At the DFT (PBEsol) level, monoclinic Cu2AgLi2Cl5 (space group C2/m) shows an energy of formation of -0.96 eV per atom.
At the PET-OMAD-S (machine-learned potential) level, monoclinic ZnMg4HgS4Se2 (space group Cm) shows an energy of formation of -1.05 eV per atom.
At the PET-MAD-S 1.6 (machine-learned potential) level, a two-dimensional structure of monoclinic SnZrTe4 (space group P2/m) (1 ML) (remark: doubtful: it includes the strain energy of another functional's geometry) shows an energy of formation of -0.56 eV per atom.
At the DFT (PBE) level, CSiO4 (space group P321) shows an energy of formation of -1.64 eV per atom.
At the DFT-LDA level, columbite-type SnO2 shows an energy of formation of -1.86 eV per atom. In the lab, SnO2 (P42/mnm) shows a formation enthalpy of -577.6 kJ/mol (298 K).
At the DFT (PBEsol) level, Mg2Sc2AlGaO8 (space group Pm) (remark: doubtful: it includes the strain energy of another functional's geometry) shows an energy of formation of -2.92 eV per atom.
According to DFT (PBE), cubic Hf2SrBaO6 (space group Fm-3m) (remark: doubtful) has an energy of formation of -3.30 eV per atom.
According to DFT-LDA, monoclinic ZrHf2Se6 (space group C2/m) (remark: doubtful: it includes the strain energy of another functional's geometry) has an energy of formation of -1.33 eV per atom.
According to DFT (PBEsol), GeSe2 (space group Fdd2) (remark: doubtful: it includes the strain energy of another functional's geometry) has an energy of formation of -0.21 eV per atom. In experiments on GeSe2 (phase not stated), the formation enthalpy is -90 kJ/mol (298 K).
At the SevenNet-0 (machine-learned potential) level, orthorhombic Ga2CoFe5Ti4 (space group Amm2) shows an energy of formation of -0.44 eV per atom.
According to DFT (PBE), orthorhombic AlCu3 (space group Pmmn) has an energy of formation of -0.19 eV per atom. Experimentally, AlCu3 (phase not stated) has a formation enthalpy of -16.8 kcal/mol (298 K).
At the r2SCAN meta-GGA level, CaIrS3 (space group Cmcm) (remark: doubtful: it includes the strain energy of another functional's geometry) shows an energy of formation of -1.08 eV per atom.
At the DFT-LDA level, monoclinic ZnMg2Cl6 (space group C2/m) shows an energy of formation of -1.78 eV per atom.
At the rev-vdW-DF2 level, ZnSnAsSb (space group R3m) (remark: doubtful: it includes the strain energy of another functional's geometry) shows an energy of formation of -0.04 eV per atom.
At the rSCAN level, CaIn2Si2 (space group P4mm) (remark: doubtful: it includes the strain energy of another functional's geometry) shows an energy of formation of 0.01 eV per atom.
At the DFT (PBE) level, trigonal ZnMgO2 (space group P3m1) shows an energy of formation of -2.05 eV per atom.
According to revPBE, NaCl-type MgSe has an energy of formation of -1.19 eV per atom. When it is measured, the formation enthalpy is -272 kJ/mol, or -1.41 eV/atom (NaCl type (B1), 298 K).
At the PET-MAD-S 1.6 (machine-learned potential) level, monoclinic Sn2Ge2S3Te (space group Pm) (remark: doubtful: it includes the strain energy of another functional's geometry) shows an energy of formation of -0.27 eV per atom.
According to DFT (PBEsol), monoclinic Zn3Cd2MgO6 (space group Cm) (remark: doubtful: it includes the strain energy of another functional's geometry) has an energy of formation of -1.51 eV per atom.
At the DFT (PBE) level, tetragonal Au4Ti (space group I4/m) (remark: doubtful: it includes the strain energy of another functional's geometry) shows an energy of formation of -0.28 eV per atom.
According to PET-MAD-S 1.6 (machine-learned potential), tetragonal Ga3K2 (space group I4/mmm) has an energy of formation of -0.24 eV per atom.
At the DFT (PBEsol) level, rhombohedral B2NP (space group R3m) shows an energy of formation of -0.35 eV per atom.
At the DFT (PBEsol) level, triclinic Ga6As3PSb2 (space group P1) shows an energy of formation of -0.24 eV per atom.
At the PET-OMAD-S (machine-learned potential) level, Sn3GeTe4 (space group R3m) shows an energy of formation of -0.23 eV per atom.
According to SevenNet-l3i5+D3(BJ) (machine-learned potential), high quartz (SiO2) has an energy of formation of -2.81 eV per atom. In the lab, SiO2 (alpha quartz, P3121) shows a formation enthalpy of -910.94 kJ/mol.
According to r2SCAN meta-GGA, orthorhombic SnGeO4 (space group Cmmm) (remark: doubtful: it includes the strain energy of another functional's geometry) has an energy of formation of -1.80 eV per atom.
According to MS2, tetragonal TaYO4 (space group I-4m2) (remark: doubtful: it includes the strain energy of another functional's geometry) has an energy of formation of -3.33 eV per atom. As measured, TaYO4 (M' monoclinic, P2/c) has a formation enthalpy of -2067 kJ/mol (powder, 298 K, oxide melt solution calorimetry with literature oxide enthalpies).
At the DFT (PBEsol) level, monoclinic GaAlIn2Sb4 (space group Pm) shows an energy of formation of -0.07 eV per atom.
According to DFT (PBE), Hf3Nb2C2N3 (space group Imm2) (remark: doubtful: it includes the strain energy of another functional's geometry) has an energy of formation of -1.21 eV per atom.
At the PBE+D3(BJ) level, a two-dimensional structure of monoclinic TiHfS2Se2 (space group Pm) (1 ML) shows an energy of formation of -1.27 eV per atom.
At the DFT (PBE) level, a two-dimensional structure of Sc3BiSe2Te4 shows an energy of formation of -1.06 eV per atom.
According to DFT-LDA, a two-dimensional structure of monoclinic SnTiSSe3 (space group Pm) (1 ML) (remark: doubtful: it includes the strain energy of another functional's geometry) has an energy of formation of -0.69 eV per atom.